Y2Sc3Al2InN8 in Pmm2, +1.8% shear strain between [100] and [010] by MACE-MPA-0 (machine-learned potential) -> ΔE vs. the undeformed cell 1.607 meV per atom, shear stress τ 2.419 GPa
Zn2PBr in R3m, (0001) biaxial strain, ε = +2% by PET-MAD-S 1.6+D3(BJ) (machine-learned potential) (remark: without LO-TO splitting) -> ω_max(Γ) 375 1/cm
cubic lithium antimonide, +2.4% (111) biaxial strain, out-of-plane dimension fixed by PBE -> hole effective mass m_h* harmonically averaged over directions 0.280 mₑ, ΔE vs. the undeformed cell 5.317 meV per atom, average in-plane stress (σ_xx + σ_yy)/2 (tensile > 0) 2.068 GPa
LuAlO3 in Imma, +1.5% shear strain between [100] and [010] by PBEsol -> average electron effective mass 0.61 mₑ
R8 silicon in R-3 by PBE -> relative energy (diamond lattice taken as zero) 160.4 meV per atom
La3BiO4Cl4 in I4mm by MACE-MPA-0 (machine-learned potential) -> G_VRH 24.09 GPa, Young's modulus (Voigt–Reuss–Hill average) 63.67 GPa, elastic tensor component C11 136.0 GPa, elastic tensor component C12 44.66 GPa, elastic tensor component C13 45.55 GPa, elastic tensor component C33 53.75 GPa
TiIrAl2 in I4/mmm by PBE -> volume 15 Å³ per atom
cubic strontium fluoride in Fm-3m, (110) biaxial strain, ε = -0.8% by PBE+D3(BJ) -> volume 16 Å³ per atom [experimental value: unstrained SrF2 (Fm-3m): volume = 16.26 Å³/atom (diffraction)]
Ti2CuAl in Pmmm by RPBE -> density of states N(E) averaged over approximately E_F ± 0.2 eV 0.943 states/eV per atom, avg. Fermi velocity v_F 3.185 10⁵ m/s
In2SeS, ultrathin sheet, in-plane ε_xx = ε_yy = -2% by LAK (remark: doubtful) -> electron affinity (EA) 4.1 eV
Ta3W4Ag in Pm, uniaxial strain ∥ [010]: +1%, transverse dimensions constant by PBE -> calculated band gap E_g 0.0 eV
Al2B2N3As in Pmm2 by LDA -> calculated band gap E_g 1.0 eV
spinel LiV2O4, uniaxial strain ∥ [001]: -4.5%, transverse dimensions constant by SCAN -> density of states N(E) averaged over approximately E_F ± 0.4 eV 0.279 states/eV per atom, spin polarisation near the Fermi level 87.52 %, max. atomic spin moment m_s 1.388 Bohr magnetons
CoNiAu2Sn4 in P2/m, +2% biaxial strain in the (100) plane by r2SCAN -> a-axis lattice constant 5.225 angstrom, unit-cell edge length b 4.204 angstrom, cell parameter along the c axis 7.261 angstrom, mass density 10.27 g cm⁻³, avg. NN distance r_NN 2.625 angstrom, minimum distance from Au to its nearest neighbors 2.613 angstrom
Al2GaP2As in P3m1, +1% axial strain in the [11-20] direction by MACE-MPA-0+D3(BJ) (machine-learned potential) -> volume 21 Å³ per atom
InAlO3 in R3m, (11-20) biaxial strain, ε = -3% by PBEsol -> cell parameter along the c axis 17.42 angstrom, mass density 5.937 g cm⁻³, avg. NN distance r_NN 1.901 angstrom, minimum distance from Al to its nearest neighbors 1.841 angstrom, lattice strain perpendicular to the (11-20) planes 3.257 %
SnGeTe2 in R-3m, (0001) biaxial strain, ε = +2.4% by PBE0 -> calculated band gap E_g 0.0 eV
inverse spinel Zn2SnO4 in Imma by PBE (remark: doubtful) -> hole effective mass m_h* harmonically averaged over directions 1.752 mₑ
Cs2PtC2 in P-3m1 by PET-OMat-S (machine-learned potential) -> volume 30 Å³ per atom [experimental value: volume = 28.71 Å³/atom (diffraction)]
Pd2AuLi in Fm-3m by LDA -> mass density 12.00 g cm⁻³, avg. NN distance r_NN 2.656 angstrom, a-axis lattice constant 6.133 angstrom, average distance from the Li site to its 8 nearest neighbors 2.656 angstrom
hexagonal α-aluminium sulphide, (0001) biaxial strain, ε = +2% by PBE (remark: without LO-TO splitting) -> ω_max(Γ) 477 1/cm
Ta3N5 (tantalum(V) nitride) in Imm2 by PBE -> calculated minimum direct energy gap 1.552 eV
CdSiSb2 in P3m1 by LDA -> density of states N(E) averaged over approximately E_F ± 0.2 eV 0.434 states/eV per atom, avg. Fermi velocity v_F 4.302 10⁵ m/s
AuPd2NiSi4 in Pm by MACE-MPA-0 (machine-learned potential) -> lowest ω_opt(Γ) (< 0 if imaginary) 48.79 1/cm